Computed values

Calculations on HfMoO4(TeO3) (P1) with r²SCAN+D4 yield a volume of 17.4 Å³ per atom.
Calculations on NaMnF<sub>4</sub> (C2/m) with r²SCAN+rVV10 yield a volume of 12.6 Å³ per atom. As measured, NaMnF4 (P21/c) has a volume of 12.81 Å³/atom (diffraction).
Calculations on LiLa<sub>2</sub>TaO<sub>6</sub> (R-3) with DFT-HSE06 yield a volume of 12.7 Å³ per atom.
Calculations on demicheleite-(Cl) (bismuth sulfide chloride) (Pnma) with HSEsol yield a volume of 25.8 Å³ per atom. When it is measured, the volume is 25.33 Å³/atom (diffraction).
With r²SCAN+rVV10, we obtain for KAlS<sub>2</sub> (I4/mcm) a volume of 22.5 Å³ per atom.
With DFT-r2SCAN, we obtain for LiCuGe (P6<sub>3</sub>/mmc) a volume of 13.9 Å³ per atom.
With DFT-r2SCAN, we obtain for Y<sub>2</sub>RuZn<sub>3</sub> (P6<sub>3</sub>/mmc) a volume of 18.2 Å³ per atom.
With DFT-r2SCAN, we obtain for SrLu<sub>2</sub>ZnO<sub>5</sub> (Cmcm) a volume of 13.4 Å³ per atom.
Calculations on AgSiBO4 (R-3m) with r²SCAN+rVV10 yield a volume of 11.4 Å³ per atom.
With DFT-PBE, we obtain for TaWC (P3m1) a volume of 13.3 Å³ per atom.
Calculations on Bi(SO<sub>4</sub>)F (C222<sub>1</sub>) with DFT-HSE06 yield a volume of 15.3 Å³ per atom.
Calculations on delafossite copper(I) aluminate (R-3m) with DFT-HSE06 yield a volume of 10.0 Å³ per atom. Experiment gives it a volume of 10.04 Å³/atom (diffraction).
Calculations on vacancy-ordered double perovskite cesium hexaiodostannate(IV) with DFT-r2SCAN yield a volume of 46.1 Å³ per atom. Measurements on Cs2SnI6 (Fm-3m) find a volume of 43.67 Å³/atom (293 K, diffraction).
With DFT-PBE, we obtain for VMnB (Cmcm) a volume of 9.7 Å³ per atom.
With DFT-HSE06, we obtain for LiBaSeF (P4/nmm) a volume of 21.6 Å³ per atom.
With DFT-r2SCAN, we obtain for MnVN<sub>2</sub> (C2/m) a volume of 9.3 Å³ per atom.
With r²SCAN+U, we obtain for CsKMnAl<sub>4</sub>O<sub>9</sub> (Cmcm) a volume of 12.0 Å³ per atom.
Calculations on LiAcSe2 (R-3m) with DFT-r2SCAN yield a volume of 28.2 Å³ per atom.
Calculations on MgAuGa (P4/nmm) with DFT-r2SCAN yield a volume of 18.4 Å³ per atom. In experiments on MgAuGa (P-62m), the volume is 17.62 Å³/atom (296 K, diffraction).
Calculations on La3RuSn6 (Cmcm) with DFT-r2SCAN yield a volume of 27.6 Å³ per atom.
Calculations on Cs<sub>4</sub>Sc<sub>5</sub>S<sub>10</sub> (C2/m) with DFT-r2SCAN yield a volume of 26.8 Å³ per atom.
Calculations on K2Sr(SO4)2 (R-3m) with r²SCAN+rVV10 yield a volume of 13.4 Å³ per atom.
Calculations on La<sub>2</sub>AlO<sub>3</sub>N (I4mm) with r²SCANh yield a volume of 12.9 Å³ per atom.
Calculations on Ba<sub>2</sub>CoO<sub>4</sub> (Cmcm) with DFT-r2SCAN yield a volume of 18.3 Å³ per atom. Experiment gives Ba2CoO4 (P21/c) a volume of 16.64 Å³/atom (293 K, diffraction).